[PBE0] Li2CdTe2 [P21/m]: calculated smallest direct gap = 1.928 eV
[DD-RSH-CAM] Na₂AgTlF₆ [#146]: calculated smallest direct gap = 5.988 eV
[MGGAC] Ca₄N₂HCl [#166], on the lattice of Sr4N2HCl: calculated smallest direct gap = 2.918 eV
[GAM] BaSiO₃ (barium metasilicate) [#221], on the lattice of SrSiO3: calculated smallest direct gap = 2.380 eV
[HSE06] ScPS₂Se₂ [#1]: calculated smallest direct gap = 1.946 eV, hole mass (harmonic mean over directions) = 1.150 m_e, shear modulus (Hill average) = 14.00 GPa, Young's modulus (Hill average) = 35.43 GPa, Poisson's ratio (Hill average) = 0.265, longitudinal speed of sound in a polycrystal = 3.681 km/s
[HSE06+D3(BJ)] Bi₂Se₃ (bismuth selenide) [#164]: calculated smallest direct gap = 0.787 eV; vs experimental value: Bi2Se3 (trigonal layered, R-3m): band gap = 0.2 eV (optical measurement)
[PBE0] Pb₂ZrTiO₆ (PZT 50/50) [#25], +1.5% biaxial strain in the (001) plane: calculated smallest direct gap = 4.344 eV
[evGW0@r²SCAN] GeIBr₂ [#12]: calculated smallest direct gap = 5.210 eV
[r²SCAN+D3(BJ)] C₇H₄Br₂O [#11], +3% biaxial strain in the (010) plane: calculated smallest direct gap = 2.396 eV
[BEEF-vdW] LiSc2BiO6 [R3], -2.25% biaxial strain in the (0001) plane: calculated smallest direct gap = 2.100 eV
[LDA] C₄F₆ [#166], +1% biaxial strain in the (0001) plane: calculated smallest direct gap = 6.052 eV
[r²SCANh] HfZrMo4O16 [C2], +1% biaxial strain in the (001) plane: calculated smallest direct gap = 4.170 eV, median energy of the optical transitions = 7.984 eV
[HSE06] Li2ZnSiS4 [I-4]: calculated smallest direct gap = 4.436 eV
[DSH] zincblende magnesium selenide: calculated smallest direct gap = 4.505 eV, median energy of the optical transitions = 8.149 eV; vs experimental value: band gap = 4.0 eV (zincblende)
[M06-2X] C₁₄H₁₂O₈S₄ [#2]: calculated smallest direct gap = 4.004 eV
[HSE06+D3(BJ)] NbNO₂F₆ [#12], at 1 GPa: calculated smallest direct gap = 6.037 eV